C4H5N3I2 (P-1): theory against experiment

Volume: calculated: r2SCAN+rVV10 13.82 Å³/atom | measured: 14.32 Å³/atom (150 K, diffraction)